Computed values

Compound  Symmetry  Case  Theory  Remark  Highest optical phonon frequency at Γ [cm⁻¹]  experimental value
Cd2As2O7  Fd-3m  -  MACE-MPA-0 (machine-learned potential)  without LO-TO splitting  683  -
Na2MgZnAs2  P-4m2  -1% isotropic strain within the (001) plane  DFT (PBEsol)  without LO-TO splitting  310  -
TiWNbC2  R3m  -  PET-OMat-S (machine-learned potential)  without LO-TO splitting  618  -
ScPb2TaO6  Amm2  -2% isotropic strain within the (001) plane  DFT (PBE)  without LO-TO splitting  762  unstrained ScPb2TaO6 (Fm-3m): highest zone-centre phonon 830 cm⁻¹ (Raman scattering)
VTaO4  Pnc2  -  PET-OMat-S (machine-learned potential)  without LO-TO splitting  841  -
TiWO5  I4mm  -  MACE-MPA-0 (machine-learned potential)  without LO-TO splitting  919  -
rock salt LaAs  Fm-3m  +4.5% (001) biaxial strain, out-of-plane dimension fixed  SevenNet-l3i5 (machine-learned potential)  without LO-TO splitting  97  -
half-Heusler YPtBi  -  -1% uniaxial strain parallel to [111]  optB88-vdW  without LO-TO splitting  157  -
TiNbN2  P-6m2  pressure: 4 GPa  PET-OMAD-S (machine-learned potential)  without LO-TO splitting  701  -
Sr2PbNbO6  I4/m  -  MACE-MPA-0 (machine-learned potential)  without LO-TO splitting  696  -
Hf6CN5  P-3m1  -  PET-MAD-S 1.6 (machine-learned potential)  without LO-TO splitting  595  -
MgMnO2  P3m1  -  SevenNet-0 (machine-learned potential)  without LO-TO splitting  542  -
Ba3Pb2O7  I4/mmm  -  PET-OMat-S (machine-learned potential)  without LO-TO splitting  547  -
rock-salt TiN  Fm-3m  -1% uniaxial strain along [001]  MEAM (force field)  without LO-TO splitting  579  -
Ge3Si  P3m1  shear strain of +1.8% between the [1-100] and [0001] directions  DFT (PBEsol)  without LO-TO splitting  391  -
W2TiIrO8  Cmm2  -  PET-OMat-S (machine-learned potential)  doubtful: it relaxed to a cell whose proportions differ from the given one's by over 8%; without LO-TO splitting  856  -